DFT results

According to SevenNet-l3i5 (machine-learned potential), hexagonal close-packed Os (+3% biaxial strain in the (11-20) plane) has a wavenumber of the lowest-lying optical phonon at the Brillouin zone centre (negative if imaginary) of 101.6 cm⁻¹.
According to GGA-PBE, In₄C₃ (indium carbide) [R3̄m] has a density of electronic states g(E) within roughly 0.2 eV on either side of the Fermi level of 0.041 states/eV per atom.
At the GGA-PBEsol level, GaB₃SbAs₃ [R3m] shows a V/N of 16.9 Å^3/atom.
According to PBE0, SrAl₂SnO₆ (strontium aluminum tin oxide) [R32] has a calculated Eg of 2.83 eV.
According to SCAN, LaPtNiSi₂ (lanthanum platinum nickel silicide) [I4mm] has a density of electronic states g(E) within roughly 0.2 eV on either side of the Fermi level of 0.396 states/eV per atom.
According to PBE+U, the Gd-Co-Pb compound Gd₄CoPb₈ [Pmm2] has a V/N of 28.1 Å^3/atom.
At the r²SCAN level, the Ag-W compound AgW [Pm3̄m] shows a V/N of 16.4 Å^3/atom.
According to r²SCAN+D3(BJ)-ATM, HfSnO₄ (hafnium tin oxide) [Pmma] (-4.5% biaxial strain in the (100) plane, other dimensions held) has a CBM effective mass of 0.69 m0.
According to PBE+U, Cs₃K₃MnO₄ (cesium potassium manganese oxide) [P6₃mc] has a V/N of 23.5 Å^3/atom.
According to GGA-PBE, MgCdW₂O₈ (magnesium cadmium tungsten oxide) [P2] (remark: doubtful) has a harmonic mean of the directional hole effective masses of 2.334 m0.
At the optB88-vdW level, ZrCl₄ (zirconium chloride) [P2/c] (-2% uniaxial strain along [100]) shows a V/N of 25.6 Å^3/atom. In the lab, unstrained ZrCl4 (P2/c) shows a volume of 27.82 Å³/atom (diffraction).
According to SevenNet-0 (machine-learned potential), Y₆ScAlN₈ (yttrium scandium aluminum nitride) [C2/m] (-3% uniaxial strain along [001], other dimensions held) has an energy difference ΔE with respect to the unstrained lattice of 10.58 meV atom⁻¹ and a uniaxial stress (tension positive) of -8.503 GPa.
According to GGA-PBEsol, YIn₂Cu₃O₆ (yttrium indium copper oxide) [C2/m] (+1.2% uniaxial strain along [001]) has a longest In–X distance (X = first-shell neighbor) of 2.194 Å and an avg. transverse strain εT of -0.549 %.
According to PET-MAD-S 1.6 (machine-learned potential), InBP₂ [R3m] has a c44 of 49.10 GPa, a Poisson's ratio from the Hill-averaged bulk and shear moduli of 0.264, a hardness (Vickers, empirical estimate) of 7.473 GPa, a longitudinal sound speed in the polycrystalline material of 5.997 km s⁻¹, a transverse sound velocity vt of the polycrystalline aggregate of 3.397 km s⁻¹ and a θD from elastic constants of 427.9 K.
According to GGA-PBEsol, BaPbTi2O6 [Pmm2] (+1% uniaxial strain along [001]) has a longest Pb–X distance (X = first-shell neighbor) of 2.800 Å and an avg. transverse strain εT of -0.209 %.
According to LDA, KMnP (potassium manganese phosphide) [P4/nmm] (at 8 GPa) (remark: not the ground state) has a density of electronic states g(E) within roughly 0.2 eV on either side of the Fermi level of 0.543 states/eV per atom, a spin polarization near the Fermi level of -24.74 % and a largest local spin magnetic moment μ_spin of 1.260 μB. When KMnP (P4/nmm) at ambient pressure is measured, the ordered moment is 3.96 μB (powder, for Mn, 12 K, neutron diffraction).
According to GGA-PBEsol, a two-dimensional (2D) nanosheet of CdNi₂Br₆ (cadmium nickel bromide) (+2% uniaxial strain in its plane, at right angles to a shortest lattice vector, other dimensions held) has a largest local spin magnetic moment μ_spin of 1.343 μB, an energy difference ΔE with respect to the unstrained lattice of 1.818 meV atom⁻¹ and an in-plane uniaxial stress (+ tensile, − compressive) of 0.819 N/m.
According to r²SCAN+rVV10, Pb₂ZrTiO₆ (lead zirconium titanium oxide) [P4/mmm] (at 3 GPa) has a V/N of 13.1 Å^3/atom.
At the GGA-PBEsol level, α-cristobalite SiO₂ shows a static k value of 4.0. Experiment gives it a static permittivity of 3.81 (cristobalite, ceramic, microwave frequency).
At the SevenNet-l3i5 (machine-learned potential) level, HfZrNb₂O₈ (hafnium zirconium niobium oxide) [Pm] (remark: doubtful: it relaxed to a cell whose proportions differ from the given one's by over 8%) shows a formation energy from the elements of -2.84 eV/atom.
According to r²SCAN, a two-dimensional (2D) nanosheet of TaS₂ (tantalum sulfide) has a mean 2D Young's modulus of 94.06 N/m.
At the PBE+D3(BJ) level, VSSe [P6̄m2] shows a magnetization M of 0.25 Bohr magnetons per atom.
According to SevenNet-0 (machine-learned potential), LuScAl2O6 [P4/mmm] has a wavenumber of the lowest-lying optical phonon at the Brillouin zone centre (negative if imaginary) of -330.6 cm⁻¹.
At the vdW-DF-C09 level, SnMoS₄ (tin molybdenum sulfide) [P6̄m2] (-2.4% biaxial strain in the (0001) plane) shows an energy difference ΔE with respect to the unstrained lattice of 17.92 meV atom⁻¹ and a ⟨σ∥⟩ (tension positive) of -6.247 GPa.
At the GGA-PBE level, Pt₃PdSi₄ (platinum palladium silicide) [Pm] (-2.4% biaxial strain in the (001) plane) shows a V/N of 14.9 Å^3/atom.
At the rev-vdW-DF2 level, WMo₃STe₇ [Pm] shows a V/N of 24.7 Å^3/atom.
According to PBE0, cubic diamond (C) has a calculated Eg of 5.99 eV. In experiments on it, the band gap is 5.45 eV (diamond, 298 K).
According to PBE0@PBE, orthorhombic LaTaO₄ (-3.6% biaxial strain in the (001) plane) has a calculated Eg of 6.32 eV.
According to MACE-MPA-0 (machine-learned potential), Mg₂PCl [R3m] (-2.4% biaxial strain in the (0001) plane) has a V/N of 24.7 Å^3/atom.
At the revPBE level, the Pt-Sn compound PtSn₄ [Ccce] shows a V/N of 25.6 Å^3/atom. As measured, PtSn4 (Ccce) has a volume of 23.39 Å³/atom (diffraction).
According to GGA-PBEsol, GeSi₂ [P3̄m1] (+2.4% uniaxial strain along [1-100], other dimensions held) (remark: doubtful: the k-points may have missed a band edge, or a crossing of bands) has a calculated Eg of 0.41 eV.
At the GGA-PBEsol level, Pb₂ZrHfO₆ (lead zirconium hafnium oxide) [Pmm2] shows a formation energy from the elements of -2.54 eV/atom.